According to DFT (PBEsol), HfTi2V2N5 (space group #166) (ε_[0001] = +1.6%, uniaxial) has an average volume per atom of 9.4 A^3/atom. At the DFT (PBE) level, MgZn3O4 (space group #6) (at 2 GPa) shows a lattice parameter along the a axis of 5.239 Å, a unit-cell edge length b of 3.281 Å, a c of 5.656 Å, a mass density of 4.857 g cm⁻³, a mean nearest-neighbour distance of 1.984 Å and a min. O–1NN distance of 1.970 Å. According to DFT (PBE), In2AsSb (space group #156) ((0001) biaxial strain, ε = +1%) has an energy relative to the unstrained structure of 1.814 meV/atom and a direction-averaged in-plane stress σ_ip (positive for tension) of 0.862 GPa. At the PBE+D3 level, SrHg (space group Pm-3m) shows an average volume per atom of 31.0 A^3/atom. Experimentally, it has a volume of 30.93 Å³/atom (diffraction). According to HSE06@PBE, a free-standing 2D crystal of As2Sb2STe5 (remark: doubtful) has an E_vac − E_CBM of 4.73 eV. According to r²SCAN+rVV10, NbHfS4 (space group #164) has an electronic density of states near the Fermi level (within about 0.2 eV) of 0.375 states/eV per atom. At the DFT (PBEsol) level, In4P3As (space group R3m) (+1% biaxial strain in the (0001) plane) shows a lattice parameter along the a axis of 4.236 Å, a c of 40.85 Å, a mass density of 4.921 g cm⁻³, a mean nearest-neighbour distance of 2.561 Å, a min. As–1NN distance of 2.612 Å and a longest center-to-vertex distance in the As coordination polyhedron of 2.632 Å. At the GFN1-xTB (tight binding) level, 4H-carborundum ((0001) biaxial strain, ε = -1.5%) shows an energy relative to the unstrained structure of 8.015 meV/atom and a direction-averaged in-plane stress σ_ip (positive for tension) of -7.746 GPa. At the DFT (PBE) level, PdSn (space group #166) (remark: doubtful: it includes the strain energy of another functional's geometry) shows an energy relative to the Pnma phase of 192.6 meV/atom. According to MACE-MPA-0 (machine-learned potential), SbBa3 (space group Fm-3m) has an elastic modulus C11 of 0.87 GPa, an elastic modulus C12 of 19.66 GPa and an elastic modulus C44 of -9.94 GPa. At the RPBE level, 2H-gallium(III) antimonide shows a ΔE_f of -0.19 eV per atom. When GaSb (F-43m) is measured, the formation enthalpy is -41.8 kJ/mol (298 K). At the hybrid DFT (HSE06) level, SrZrO3 (strontium zirconium oxide) (space group #99) shows a theoretical minimum direct band gap of 5.327 eV. According to hybrid DFT (HSE06), GdOBr (gadolinium oxide bromide) (space group #129) has a magnetization M of 2.33 μ_B/atom. According to GW (G0W0@PBE), Ti3SiO8 (space group C2/m) (+2% biaxial strain in the (001) plane) has a theoretical bandgap energy of 2.75 eV. According to DFT (PBE), AuCuSn2 (space group R3) has a theoretical bandgap energy of 0.00 eV. At the DFT-LDA level, AlGaO3 (space group #161) (+1% strain along [0001], no Poisson relaxation) shows an electron effective mass of 0.35 m0. At the DFT (PBEsol) level, a free-standing 2D crystal of Sc2Se2Te (remark: without LO-TO splitting) shows a maximum zone-center phonon frequency (no LO-TO splitting) of 277 1/cm. According to DFT (r2SCAN), Ta3Mo5 (space group #47) ((010) biaxial strain, ε = +1.5%) has a longest center-to-vertex distance in the Ta coordination polyhedron of 3.256 Å and a strain along the (010) plane normal of -1.429 %. According to TPSS, Ge3P4 (space group P63/m) has a theoretical bandgap energy of 0.00 eV. At the HSE06@PBE level, Ba2LaAg5O6 (space group #12) shows a theoretical bandgap energy of 2.02 eV. According to vdW-DF-cx, Na3VAs2Cl2 (space group #42) (at 2 GPa) (remark: doubtful: the gap is so narrow that the bands may be inverted) has an electron effective mass of 2.73 m0. According to DFT (PBEsol), CdPb2Te3 (space group #5) has a hole effective mass m_h* harmonically averaged over directions of 0.265 m0. According to DFT (PBE), KScTi2O6 (space group #123) (remark: doubtful) has an electron effective mass of 0.60 m0. At the PET-OMAD-S (machine-learned potential) level, Ga5N4Sb (space group #119) shows an average volume per atom of 14.3 A^3/atom. According to DFT (PBE), TaWMoN3 (space group #146) ((0001) biaxial strain, ε = -1.5%) (remark: without LO-TO splitting) has a maximum zone-center phonon frequency (no LO-TO splitting) of 562 1/cm. At the r²SCAN+SOC level, Ba2TaSnO6 (space group #123) (+4.5% (001) biaxial strain, out-of-plane dimension fixed) (remark: doubtful) shows an electronic density of states near the Fermi level (within about 0.4 eV) of 0.157 states/eV per atom. At the PBE+D3(BJ) level, MoSSe (space group P-6m2) (-2% biaxial strain in the (0001) plane) (remark: without LO-TO splitting) shows a maximum zone-center phonon frequency (no LO-TO splitting) of 465 1/cm. In the lab, MoSSe (P3m1) shows a highest zone-centre phonon of 442 cm⁻¹ (film, 1 layer, 10 K, Raman). According to DFT (r2SCAN), CaMg2Sb2 (space group #164) has an average volume per atom of 28.5 A^3/atom. Experimentally, CaMg2Sb2 (P-3m1) has a volume of 28.51 Å³/atom (diffraction). According to DFT (PBE), Mn3GaN (manganese gallium nitride) (space group #221) has an average volume per atom of 10.8 A^3/atom. In the lab, it shows a volume of 11.85 Å³/atom (diffraction). At the DFT (PBE) level, α-Ga2O3 (space group R-3c) shows an average volume per atom of 10.1 A^3/atom. In the lab, Ga2O3 (C2/m) shows a volume of 10.44 Å³/atom (273 K, diffraction). At the DFT (PBEsol) level, ScInN2 (space group P-6m2) (+2.4% uniaxial strain along [0001]) shows a lowest optical phonon frequency at Γ (imaginary shown as negative) of -51.10 1/cm. At the rev-vdW-DF2 level, WMo3Te8 (space group Imm2) (-1.5% uniaxial strain along [100]) shows an energy relative to the unstrained structure of 2.271 meV/atom and a uniaxial tensile stress (negative in compression) of -1.910 GPa.